DFT results

PVO₄ (space group Cmcm) was studied in DFT (PBEsol), where its E_form equals -1.83 eV atom⁻¹.
Within HSE06 hybrid DFT, Cr₂B (dichromium boride) (space group Fddd) (+1.5% [100] uniaxial strain) is found to have an atomic volume of 9.1 Å^3/atom. In experiments on unstrained Cr2B (I4/mcm), the volume is 9.67 Å³/atom (diffraction).
KRb3Na2Ir2Br12 (space group Cm) was studied in optB88-vdW, where its theoretical minimum direct band gap equals 1.654 eV.
Be₄RbAs₃ (space group P4/mmm) (at the lattice parameters of CsBe₄As₃) was studied in r2SCAN+SOC, where its direction-averaged hole mass mh (harmonic mean) equals 0.271 m0.
Within r2SCAN meta-GGA, AlPt₂Ca (space group P4/mmm) is found to have a compression modulus of 126 GPa.
Within PBEsol+U, Mg₄La₃Sr (space group P4/mmm) is found to have a density of states within about 0.2 eV of the Fermi energy of 1.025 states/eV per atom.
Within WC, bcc Si (space group Im-3m) is found to have an atomic volume of 14.4 Å^3/atom. In the lab, Si (Fd-3m) shows a volume of 20.02 Å³/atom (diffraction).
Mg2GeO4 (space group Cmc21) was studied in SevenNet-0 (machine-learned potential), where its atomic volume equals 9.7 Å^3/atom. In experiments on Mg2GeO4 (Fd-3m), the volume is 10.01 Å³/atom (diffraction).
Within HSE06 hybrid DFT, BaSnF₆ (barium hexafluorostannate) (space group Fm-3m) (biaxially strained by +1.6% in the (111) plane, cell otherwise fixed) is found to have a CBM effective mass of 0.68 m0.
CuIrS₄ (space group P2/m) was studied in r2SCAN meta-GGA, where its E_form equals -0.36 eV atom⁻¹.
Ni4Cu5Al3 (space group P3m1) was studied in HSE06 hybrid DFT, where its E_form equals -0.27 eV atom⁻¹.
Within r2SCAN+D3(BJ)-ATM, GeBr₄ (germanium(IV) bromide) (space group I-42m) (under an applied pressure of 1.5 GPa) is found to have an atomic volume of 30.4 Å^3/atom. Measurements on GeBr4 (P21/c) at ambient pressure find a volume of 34.68 Å³/atom (93 K, diffraction).